Crystal	Space group	System	Theory	Result	measured
Rb2HgCd2Te4	Ima2	-	r2SCAN+rVV10	formation enthalpy -0.74 eV per atom	-
Cu11Mg4Sn4SbTe20	I-42m	interstitial H	r2SCAN+rVV10	binding energy Eb of one inserted H atom -0.87 eV; excess volume of the cell with one added H atom over the pristine cell 15.3 Å^3; change in total magnetic moment of the cell on adding one H atom 0.00 Bohr magnetons	-
La23CmCu24Bi32	I-4	-	r2SCAN+rVV10	calculated density 9.63 g/cm^3; cohesion energy 4.30 eV per atom	-
AgCdAsS3	P4322	-	DFT-HSE06	computed lowest direct bandgap 2.29 eV; calculated density 5.07 g/cm^3; signed distance to the hull of all other phases (positive above) 35 meV/atom	AgCdAsS3 (C2/c): band gap 2.2 eV (powder)
CsCl-type MgAg	-	-	DFT-r2SCAN	V/N 18.0 Å³ per atom	volume 16.85 Å³/atom (diffraction)
HfVGe	I4/mmm	-	DFT-r2SCAN	shear elastic modulus 89 GPa; elastic modulus (E) 220 GPa	-
Ca2YAgTe4	I4/mmm	-	r2SCAN+rVV10	bulk modulus B 46 GPa	-
Ca2ScO3	I4/mmm	-	DFT-r2SCAN	surface energy of the most stable facet and termination 0.63 J m-2	-
CsHf8N10	P21/m	-	r2SCAN+rVV10	formation enthalpy -1.84 eV per atom	-
Ba3Zr2O6	I4/mmm	(001)-oriented surface	DFT-r2SCAN	work function φ 2.03 eV	-
Li2SiTeS2	Cmc21	-	derived from HSE06, and from the study of doping limits (r2SCAN, against HSE06's band edges)	energy span from the hole-doping limit to the electron-doping limit 1.78 eV	-
LiBaSrBiSe	P4/nmm	-	DFT-r2SCAN	net magnetic moment μ 0.00 Bohr magnetons per atom	-
PbCo7F16	C2	-	r2SCAN+U	shear elastic modulus 25 GPa; elastic modulus (E) 69 GPa	-
Mg2ThTe4	Pnma	-	r2SCAN+rVV10	calculated density 6.38 g/cm^3; signed distance to the hull of all other phases (positive above) 59 meV/atom; cohesion energy 4.01 eV per atom	-
Pd4Ge3As9	R3	-	DFT-r2SCAN	shear elastic modulus 53 GPa; elastic modulus (E) 136 GPa	-
Cu9Al	Amm2	-	DFT-r2SCAN	formation enthalpy -0.04 eV per atom	-